First-principles data

vdW-DF2 run on cubic Laves phase CaAl₂ finished: volume = 21.9 Å³/atom [measured: volume = 21.49 Å³/atom (diffraction)]